Calculated properties

crystal & space group & system & functional & calculated electronic band gap [eV] & measured \\
\hline
PbHgTe2 & C2 & - & DFT (r2SCAN) & 0.00 & - \\
BrI & Cmcm, #63 & -3% biaxial strain in the (001) plane & HSE06+D3 & 2.23 & - \\
hcp Ru & P63/mmc & +1.5% uniaxial strain along [11-20] & hybrid DFT (HSE06) & 0.00 & unstrained Ru (hexagonal, P63/mmc): band gap = 0 eV (a metal, no gap) \\
Zr2TiCo3Cu6 & Fmmm & +1.6% biaxial strain in the (001) plane & HISS & 0.00 & - \\
Ba2Cu2Cd2S5 & C2/m, #12 & - & hybrid DFT (HSE06) & 2.16 & band gap = 2.21 eV (UV-vis diffuse reflectance) \\
BiAlPAs & Pmm2 & - & hybrid DFT (HSE06) & 0.00 & - \\
Hg2Cd3Se4Te & Imm2 & -2% biaxial strain in the (100) plane & SOGGA11 & 0.73 & - \\
Pt3Al5 & Cmmm & - & hybrid DFT (HSE06) & 0.00 & - \\